First-principles data

| Formula | Symmetry | Case | Functional | V/N [Å³/atom] | observed |
|---|---|---|---|---|---|
| neptunium nickel silicide (NpNi2Si2) | I4/mmm | (110) biaxial strain, ε = +2.25% | DFT-PBEsol | 14.7 | - |
| francium hafnium chloride (Fr2HfCl6) | P-3m1 | - | DFT-r2SCAN | 32.2 | - |
| V6SnPb | Pm-3 | - | HISS | 14.9 | - |
| Bi2Te3-type In2Te3 | R-3m | +0.75% uniaxial strain along [11-20] | r2SCAN+D3(BJ) | 30.9 | unstrained In2Te3 (F-43m): volume 35.18 Å³/atom (diffraction) |
| Pb8S5SeTe2 | P2/m | uniaxially strained by +3% along [001] | DFT-r2SCAN | 29.3 | - |
| manganese gallium germanide (MnGaGe) | P4/nmm | (001) biaxial strain, ε = +2.4% | WC | 15.1 | - |
| tin vanadium telluride (Sn2VTe4) | P-1 | - | PET-OMat-S (machine-learned potential) | 30.1 | - |
| cesium palladium fluoride (Cs2PdF6) | Fm-3m | - | DFT-PBEsol | 19.8 | volume 20.25 Å³/atom (diffraction) |
| CH2ClI | Pna21 | - | rVV10 | 19.2 | volume 20.71 Å³/atom (180 K, diffraction) |
| W-Ru compound WRu | Pmma | - | BLYP | 15.6 | - |
| lithium lead selenide (Li2Pb2Se3) | C2/m | - | optB88-vdW | 25.9 | - |
| C8H6N2O2Te4 | P-1 | (010) biaxial strain, ε = -1.5% | rVV10 | 14.3 | - |
| strontium vanadium fluoride (SrVF6) | R-3m | - | SevenNet-l3i5 (machine-learned potential) | 13.5 | - |
| ordered BiSe1.75S0.25 | Cm | - | GFN1-xTB (tight binding) | 23.2 | - |
| BaTeCl | C2/m | - | DFT-r2SCAN | 34.8 | - |
| Au-Cu-Sn compound Au2CuSn4 | C2/m | pressurized to 0.5 GPa | PET-OMAD-S (machine-learned potential) | 21.9 | - |